DFT results

With r²SCAN, we obtain for Cu5Sn (space group Cmmm) (on the lattice of Ni5Sn) a DOS within ~0.2 eV of EF of 0.262 states/eV per atom.

With GGA-PBEsol, we obtain for Al4CO4 (space group Cmc21) an atomic volume of 12.5 Å^3/atom. Experiment gives it a volume of 12.46 Å³/atom (diffraction).

Calculations on ZnAgZr (space group P-62m) (under +3.6% shear between [0001] and [1-100]) with HSE06 yield a DOS within ~0.2 eV of EF of 0.605 states/eV per atom, a strain-induced change in total energy of 3.965 meV/atom and a shearing stress (τ) of 1.867 GPa.

Calculations on InIr7 (space group Fm-3m) with RPA@r²SCAN yield an E_form of 0.00 eV/atom.

Calculations on ZnBa3As2O (space group P4/mmm) (at 0.5 GPa) with GGA-PBEsol (remark: doubtful: the gap is so narrow that the bands may be inverted) yield a directionally averaged hole effective mass (harmonic mean) of 0.233 m0.

With r²SCAN, we obtain for palmierite-type V2Ba3O8 (+2% (0001) biaxial strain, out-of-plane dimension fixed) (remark: doubtful: two programs disagree under PBEsol) a strain-induced change in total energy of 5.511 meV/atom.

Calculations on Ga2ZnBaGe (space group I-4m2) with GGA-PBEsol yield an E_form of -0.41 eV/atom.

Calculations on PbIn2S5 (space group P1) (lattice fixed to that of In2SnS5) with r²SCANh yield a calculated minimum direct band gap of 1.801 eV.

With rigid-ion Morse (force field), we obtain for Ba3Sr5Ti8O24 (space group P4/mmm) (-1.5% biaxial strain in the (110) plane) a strain-induced change in total energy of 6.295 meV/atom and a direction-averaged in-plane stress σip (positive for tension) of -5.569 GPa.

With PET-OMat-S (machine-learned potential), we obtain for HgSn2MgSe4 (space group P2/m) a GH of 17.17 GPa, a Young's modulus E in the Hill approximation of 46.38 GPa, an isotropic Poisson ratio (VRH) of 0.350, a longitudinal sound velocity vl (polycrystalline) of 3.421 km s⁻¹, a transverse elastic wave velocity in the polycrystal of 1.642 km s⁻¹ and an elastic Debye temperature θD of 187.1 K.

Calculations on HgAg2SiSeTe3 (space group P1) with r²SCAN (remark: doubtful) yield a directionally averaged hole effective mass (harmonic mean) of 0.450 m0.

Calculations on HfSiC2 (space group Pmm2) with r²SCAN yield an E_form of 0.41 eV/atom.

Calculations on B2 MgY (space group Pm-3m) with r²SCAN yield a DOS within ~0.2 eV of EF of 1.176 states/eV per atom, a mean magnitude of the group velocity on the Fermi surface of 3.358 10⁵ m/s, a GH of 26.67 GPa, a Young's modulus E in the Hill approximation of 66.52 GPa, a stiffness matrix element C11 of 60.00 GPa and a stiffness matrix element C12 of 35.71 GPa. Experiment gives it a shear modulus of 26.8 GPa (Voigt average from measured stiffnesses), a C11 of 53.3 GPa and a C12 of 36.4 GPa.

With HSEsol, we obtain for Ni4PtRuSi6 (space group Pmm2) a DOS within ~0.4 eV of EF of 0.161 states/eV per atom.

With r²SCAN, we obtain for CoV5Ge2 (space group P-4m2) a DOS within ~0.2 eV of EF of 0.754 states/eV per atom.

Calculations on N (space group P21) (at 1 GPa) with LAK yield a calculated bandgap of 7.37 eV. Measurements on N2 (Pa-3) find an optical gap of 8.5 eV (film, 6 K, VUV absorption).

With HSE06+D3, we obtain for SeOCl2 (space group Pca21) a calculated bandgap of 4.67 eV.

With LDA, we obtain for Cu2PtTe6 (space group P-31m) a DOS within ~0.2 eV of EF of 0.484 states/eV per atom.

Calculations on In4Ca4AsP3 (space group Pm) with PET-OMAD-S (machine-learned potential) yield an E_form of -0.69 eV/atom.

With HSE06, we obtain for PtLaSbO6 (space group P312) a calculated bandgap of 4.12 eV.

With r²SCAN, we obtain for WMo3Zr2O16 (space group P1) (under biaxial strain of -0.5% in the (001) plane) a length of lattice vector a of 6.956 Å, a unit-cell edge length b of 6.962 Å, a c lattice constant of 7.489 Å, a calculated density of 5.291 g cm⁻³, a ⟨dNN⟩ of 1.833 Å and a min. W–1NN distance of 1.718 Å.

With HSE06, we obtain for K6OSe2 (space group P-3m1) (+3% shear strain between [1-100] and [0001]) a calculated bandgap of 2.69 eV.

With r²SCAN, we obtain for SnAg (space group Cmcm) a length of lattice vector a of 3.671 Å, a unit-cell edge length b of 10.66 Å, a c lattice constant of 4.524 Å, a calculated density of 8.498 g cm⁻³ and a ⟨dNN⟩ of 2.892 Å.

With r²SCAN, we obtain for Ir4Fe (space group C2/m) (under biaxial strain of -3% in the (001) plane) a magnetization M of 0.00 Bohr magnetons per atom.